| formula | space group | system | method | remark | result | expt. |
|---|---|---|---|---|---|---|
| Pd9P | P-62m | - | DFT (r2SCAN) | - | theoretical band gap 0.00 eV | - |
| In3Pd4Cs2 | P-3m1 | - | r²SCAN+rVV10 | - | theoretical band gap 0.00 eV | - |
| CsRh2Pb6 | P4/mbm | - | DFT (PBE) | - | formation energy -0.10 eV per atom | - |
| (111)-oriented NaCl-type RuH surface | - | a different cut | r²SCAN+rVV10 | - | surface energy 2.21 J/m² | - |
| GaZnNaF6 | Pc | element: Na, temperature: 600, vacancies: 2 | PET-MAD, by classical dynamics | an upper limit | log10 of Na's tracer diffusion coefficient (or its upper limit) at 600 K with 2% of its sites empty, in dynamics under a universal potential -7.43 cm²/s; log10 of Na's ionic conductivity (or its upper limit) at 600 K with 2% of its sites empty, in dynamics under a universal potential -3.01 S/cm | - |
| Al3ThLa | Cmcm | hydrogen in an interstitial position (H_i) | DFT (r2SCAN) | - | binding energy of one added H atom 0.99 eV; volume that one added H atom takes up 1.3 Å³ | - |
| Al2Ba3Si2H2 | R-3m | - | r²SCAN+rVV10 | - | net magnetic moment 0.00 μB per atom | - |
| (0001)-oriented ZnCaSi surface | P-6m2 | - | DFT (r2SCAN) | - | work function 1.54 eV | - |
| Ga4Sr | I4/mmm | - | DFT (PBE) | - | volume 21.8 Å³ per atom | volume 21.19 Å³/atom (diffraction) |
| InTlO2Br2 | P2/c | - | hybrid DFT (HSE06) | - | theoretical band gap 2.26 eV | - |
| In2BeS4 | P21/m | - | hybrid DFT (HSE06) | - | theoretical band gap 2.77 eV | - |
| +2%-strained Cu(100) surface at 560 K under an incident Cu flux of 10 ML/s | - | - | VASP (PBE) | - | terrace barrier 0.575 eV; descent barrier 0.671 eV; log10 of the islands per cm² 12.00; seed left bare at 1 ML 3.86 %; atoms swapped into the seed 0.0 % | - |
| (211)-oriented Al2Ba surface | Fd-3m | - | DFT (r2SCAN) | perhaps lowered by a distortion | surface energy 0.59 J/m² | - |
| HfTlTeSe | P3m1 | - | r²SCAN+rVV10 | - | density 8.29 g/cm³; energy above competing phases 73 meV/atom; cohesive energy 4.44 eV/atom; states at Fermi level 0.55 per eV per atom | - |
| Sn3CuOs2Nb3 | P-62m | - | DFT (r2SCAN) | - | net magnetic moment 0.00 μB per atom | - |
| GaP:Mg ([Mg] = 1×10¹⁴ cm⁻³, ε = +0.6%) | - | - | effective-mass theory with HSE06 parameters | - | rms radius 2.55 nm | - |